Simulation summary

A neutral germanium monovacancy (V$_{\mathrm{Ge}}$) in PbGe$_3$Se$_4$ (space group Pm) (Ge-rich) was studied in r2SCAN+rVV10, where its energy of formation equals 0.88 eV.
Fe$_2$Mg$_2$Ge$_2$N (space group C2/m) was studied in r2SCAN meta-GGA, where its magnetic moment equals 0.00 μB/atom.
When FeB (Pnma) is measured, the bulk modulus is 248 GPa (powder, X-ray diffraction in a diamond anvil cell to 24 GPa). B27 FeB was studied in r2SCAN meta-GGA, where its bulk modulus K equals 238 GPa.
HfGeO4 (space group I41/a) was studied in r2SCAN meta-GGA, where its D$_{calc}$ equals 8.44 g cm⁻³, its ΔE vs. competing phases equals -18 meV/atom and its E$_{coh}$ equals 6.43 eV atom⁻¹.
Within r2SCAN meta-GGA, Ag$_3$Mn$_2$ (space group P4/m) is found to have a formation energy of 0.06 eV atom⁻¹.
Within r2SCAN meta-GGA, Fe$_{31}$Sr (space group Fm-3m) is found to have a D$_{calc}$ of 7.71 g cm⁻³, a ΔE vs. competing phases of 154 meV/atom, an E$_{coh}$ of 4.42 eV atom⁻¹ and a D(E$_F$) of 0.74 per eV per atom.
ZnWF6 (space group R-3) was studied in r2SCAN meta-GGA, where its calculated minimum direct band gap equals 0.68 eV.
Co$_5$Fe (space group P-62m) was studied in r2SCAN meta-GGA, where its atomic volume equals 10.9 Å^3/atom.
Within HSE06 hybrid DFT, SnCs$_2$O$_3$ (space group Cmcm) is found to have a formation energy of -1.55 eV atom⁻¹.
Within r2SCAN meta-GGA, AlRu$_{48}$W$_{15}$ (space group Fmm2) is found to have a formation energy of -0.06 eV atom⁻¹.
BeNi$_7$Si$_{16}$ (space group Fm-3m) was studied in r2SCAN meta-GGA, where its calculated VBM–CBM gap equals 0.00 eV.
Within GGA-PBEsol, fluorite-type Al$_2$Cu is found to have a magnetic moment of 0.00 μB/atom.
AuSb (space group P63/mmc) was studied in r2SCAN+rVV10, where its atomic volume equals 23.4 Å^3/atom.
Os$_6$Sr$_4$O$_{19}$ (space group I23) was studied in r2SCAN meta-GGA, where its formation energy equals -1.81 eV atom⁻¹.
Within r2SCAN meta-GGA, YPtAl (space group Pnma) is found to have an atomic volume of 19.6 Å^3/atom.
Within r2SCAN meta-GGA, the ReNb$_4$ (10-14) surface (space group R-3m) is found to have a work function Φ of 3.90 eV.
the XA-type CoFe$_2$Si (111) surface was studied in GGA-PBEsol, where its γ$_{surf}$ equals 2.88 J m⁻².
the Bi$_3$Ni (101) surface (space group Pnma) (nonmagnetic calculation) was studied in r2SCAN+rVV10, where its γ$_{surf}$ equals 0.33 J m⁻².
SnTa$_3$ (space group Pm-3n) (nonmagnetic calculation) was studied in r2SCAN meta-GGA, where its formation energy equals -0.08 eV atom⁻¹.
Within r2SCAN meta-GGA, CsBa2Ta3O10 (space group P4/mmm) is found to have a magnetic moment of 0.00 μB/atom.
Within r2SCAN meta-GGA, the (01-12) surface of Zr5Ge2C3 (space group R-3m) is found to have a γ$_{surf}$ of 1.78 J m⁻².
Within r2SCAN meta-GGA, the Ta$_3$B$_2$ (100) surface (space group P4/mbm) is found to have a work function Φ of 4.15 eV.
Within r2SCAN+rVV10, ZrBa$_2$N$_2$ (space group P-3m1) is found to have a magnetic moment of 0.00 μB/atom.
Within r2SCAN meta-GGA, BiNiMn (space group F-43m) is found to have a rigidity modulus of 44 GPa and a modulus of elasticity of 115 GPa.
Au$_7$LaBa$_4$F$_{32}$ (space group P1) was studied in r2SCAN meta-GGA, where its calculated VBM–CBM gap equals 2.66 eV.
Mo$_2$InCuO$_8$ (space group C2/c) was studied in r2SCAN meta-GGA, where its r2SCAN-calculated ε$_{inf}$ equals 10.04.
Cu2SnSeS2 (space group Cmc21) was studied in HSE06+D3, where its calculated minimum direct band gap equals 0.87 eV, its calculated fundamental gap including spin–orbit effects equals 0.87 eV, its D$_{calc}$ equals 5.28 g cm⁻³ and its ΔE vs. competing phases equals 8 meV/atom.
the VTiO$_3$ (01-12) surface (space group R3c) was studied in r2SCAN meta-GGA (remark: may be polar), where its γ$_{surf}$ equals 1.48 J m⁻².
Within r2SCAN meta-GGA, CuTiO3 (space group P21/c) is found to have a formation energy of -2.21 eV atom⁻¹.
HfZrN (space group P3m1) was studied in r2SCAN meta-GGA, where its magnetic moment equals 0.00 μB/atom.
Within r2SCAN meta-GGA, TlAu$_{11}$Sr (space group C2/m) is found to have an atomic volume of 20.2 Å^3/atom.
the Ga$_2$RhFe$_4$ (01-12) surface (space group R-3m) was studied in r2SCAN meta-GGA, where its work function Φ equals 3.97 eV.